tetragonal In2GaAs3 in I-4m2 by DFT-PBEsol -> bulk elastic modulus 59 GPa
tetragonal Pb2AlTaO6 in P4/mmm by HSE06@PBE -> theoretical Eg 3.00 eV
hexagonal Lu3Fe6Ni2Al in P63/mmc by DFT-PBE -> net spin moment 0.95 μB per atom
orthorhombic YCdSn2 in Amm2 by LAK -> electronic density of states near the Fermi level (within about 0.2 eV) 0.535 states/eV per atom, mean Fermi speed 5.362 10⁵ m/s
monoclinic NbS2Cl2 in C2/m, ε_[100] = -1.6%, uniaxial by HSE06@PBE -> theoretical Eg 2.30 eV; vs experimental value: unstrained NbS2Cl2 (C2/m): band gap = 1.89 eV (single crystal, 298 K, indirect, optical absorption)
cubic ScBi in Fm-3m, constrained to the ScSb lattice by DFT-PBE -> electronic density of states near the Fermi level (within about 0.2 eV) 0.194 states/eV per atom, mean Fermi speed 6.578 10⁵ m/s, isotropic shear modulus μ (Hill approximation) 36.22 GPa, Hill Young's modulus EH 94.19 GPa, second-order elastic constant C11 181.2 GPa, second-order elastic constant C12 27.37 GPa
SnBi2Te4, isolated sheet by DFT-PBEsol -> electron effective mass m* 0.10 m₀
Na4ZrCO6 in C2, +1.5% biaxial strain in the (010) plane by DFT (LDA) -> theoretical Eg 3.46 eV
LaAgO2 in R-3m by DFT-PBE -> heat of formation -2.19 eV atom⁻¹
tetragonal Cu2NI in P-4m2 by SevenNet-l3i5 (machine-learned potential) (remark: doubtful: it relaxed to a cell whose proportions differ from the given one's by over 8%) -> heat of formation 0.39 eV atom⁻¹
monoclinic Mg4ZrSnO8 in P2/m, +4.5% equibiaxial strain in (001) by DFT-PBEsol -> theoretical Eg 2.94 eV
tetragonal ordered Ga0.75Al0.25Sb0.5As0.5 in P-4m2 by SevenNet-l3i5 (machine-learned potential) -> isotropic shear modulus μ (Hill approximation) 23.61 GPa, Hill Young's modulus EH 61.45 GPa, second-order elastic constant C11 84.52 GPa, second-order elastic constant C12 28.85 GPa, second-order elastic constant C13 40.20 GPa, second-order elastic constant C33 76.53 GPa
monoclinic Fe2Co2PdNi in Cm by PET-OMat-S (machine-learned potential) -> isotropic shear modulus μ (Hill approximation) 58.85 GPa, Hill Young's modulus EH 158.9 GPa, isotropic Poisson ratio (VRH) 0.350, polycrystalline P-wave velocity 5.291 km/s, transverse wave speed cT in a polycrystalline solid 2.543 km/s, Debye temperature ΘD from the average sound velocity 371.8 K
1T-SnSe2 in P-3m1 by rev-vdW-DF2 -> volume per atom 26.3 Å³ per atom; vs experimental value: volume = 25.73 Å³/atom (diffraction)
hexagonal Ru3Al2 in P-6m2 by DFT (r2SCAN) -> heat of formation -0.11 eV atom⁻¹
orthorhombic AlGa2P2As in Imm2 by PET-OMAD-S (machine-learned potential) -> heat of formation -0.41 eV atom⁻¹